First-principles data

Compound; Space group; System; Theory; Result; experimental value
AgPbOBr; P4/nmm, #129; -; HSE; calculated direct band gap 2.00 eV; -
indium trihydroxide; R3c, #161; compare: structure; PBEsol against the same structure; ΔE (PBEsol) with respect to the trial's reported lower-lying structure 64 meV per atom; -
Li4MgFeN4; Pmmn; -; r²SCAN; "largest site-resolved magnetic moment 1.36 μB; saturation magnetization 0.00 T; energy of the lowest non-ferromagnetic order relative to the ferromagnetic state -6 meV per magnetic atom"; -
PCl5; Cmm2; -; r2SCAN+D4; formation energy -0.78 eV atom⁻¹; PCl5 (P4/n): formation enthalpy -106 kcal/mol (relative to white phosphorus)
Ba4AgCu2FeO8; P42/mmc, #131; -; r2SCAN+U; "largest site-resolved magnetic moment 3.88 μB; saturation magnetization 0.00 T; energy of the lowest non-ferromagnetic order relative to the ferromagnetic state -70 meV per magnetic atom"; -
BaSb2; P21/m; -; r²SCAN; "ρ 5.82 g/cm3; decomposition energy (negative if stable) -2 meV per atom; E_coh 3.27 eV atom⁻¹; D(EF) 0.07 per eV per atom"; -
BaAu; Pm-3m, #221; -; GGA-PBE; mean atomic volume 32.5 Å³/atom; BaAu (Pnma): volume 32.83 Å³/atom (diffraction)
zirconium silicon selenide; P4/nmm, #129; -; r²SCAN; incompressibility 81 GPa; bulk modulus 80 GPa (tetragonal P4/nmm, 298 K, Birch-Murnaghan fit, B0' = 16, high-pressure synchrotron XRD)
γ-selenious anhydride; -; -; HSE; calculated bandgap 5.12 eV; -
Ba2CrWO6; I4/mmm, #139; -; r2SCAN+U+rVV10; "largest site-resolved magnetic moment 2.38 μB; saturation magnetization 0.00 T; energy of the lowest non-ferromagnetic order relative to the ferromagnetic state -85.8 meV per magnetic atom"; -
ordered LiSr0.5Ca0.5N; P-4m2, #115; -; AFQMC on the volume (against r2SCAN); volume correction ΔV/V from AFQMC 1.0 %; -
NaNi3F12; P-1, #2; -; r2SCAN+U; "largest site-resolved magnetic moment 1.00 μB; saturation magnetization 0.06 T"; -
vanadium(IV) oxide; Pca21, #29; kelvin: 600; PBEsol+DMFT on the frontier bands at 600 K, paramagnetic; "Eg from paramagnetic frontier-band DMFT 0.9 eV; persistent local magnetic moment along one axis in the paramagnetic state (frontier-band DMFT) 1 μB; instantaneous local magnetic moment along one axis from DMFT on the frontier bands 1.01 μB"; VO2 (monoclinic, P21/c): optical gap 0.62 eV (semiconducting phase, just below the 340 K transition, optical measurements)
Na4FeO3; Cc; -; r²SCAN; mean atomic volume 14.8 Å³/atom; volume 14.99 Å³/atom (diffraction)
Tl2LaBr5; Pnma, #62; -; HSE; calculated direct band gap 3.93 eV; -
Rb2Hg2PdCl8; C2/m, #12; -; GGA-PBE; net magnetization 0.00 μB per atom; -